First-principles data

ilmenite-type LiNbO3 (R-3, rhombohedral) | optB88-vdW | cell volume per atom: 11.4 Å3/atom; vs observed: volume 11.26 Å³/atom (diffraction)
Ge2Sn3SiN8 (Pm) | DFT (PBEsol) | cell volume per atom: 13.9 Å3/atom